Simulation summary

Zr5Ge3 [P6_3/mcm] by HSE06 => cell volume per atom 19.6 Å³ per atom
Ba3Ta2Se9 [P2_1/c] by revPBE (remark: it relaxed far from the starting structure) => cell volume per atom 32.5 Å³ per atom [lab value: volume = 28.37 Å³/atom (273 K, diffraction)]
2-MnP4 by PBE+U => cell volume per atom 19.4 Å³ per atom [lab value: volume = 14.61 Å³/atom (diffraction)]
FeOCl [Pmmn] by vdW-DF2 => cell volume per atom 17.3 Å³ per atom [lab value: volume = 16.47 Å³/atom (diffraction)]
BaH2 [Pnma] by PBE => cell volume per atom 18.5 Å³ per atom [lab value: volume = 18.54 Å³/atom (diffraction)]
red bronze KMo3O9 [C2/m] by r2SCAN => cell volume per atom 13.7 Å³ per atom [lab value: volume = 13.59 Å³/atom (diffraction)]
Cs3Sb2Br9 [P-3m1] by HSE06 => cell volume per atom 40.1 Å³ per atom [lab value: volume = 37.80 Å³/atom (diffraction)]
GdPd3 [Pm-3m] by optB88-vdW => cell volume per atom 17.7 Å³ per atom [lab value: volume = 16.98 Å³/atom (diffraction)]
chalcopyrite AgAlSe2 [I-42d] by PBEsol => cell volume per atom 24.1 Å³ per atom [lab value: volume = 23.83 Å³/atom (diffraction)]
benitoite (BaTiSi3O9) by HSEsol => cell volume per atom 13.1 Å³ per atom [lab value: volume = 13.31 Å³/atom (diffraction)]
Na3As-type Na3Sb by optB88-vdW => cell volume per atom 29.0 Å³ per atom [lab value: volume = 29.48 Å³/atom (diffraction)]
body-centered cubic Na by r2SCAN+D3 => cell volume per atom 36.1 Å³ per atom [lab value: volume = 39.49 Å³/atom (293 K, diffraction)]